Pb(AsF6)F (P-1): calculated and measured properties

Volume. Calculations give 12.69 Å³/atom with r²SCAN+rVV10 and 13.2 Å³/atom with r2SCAN. In the lab it is 13.17 Å³/atom (diffraction).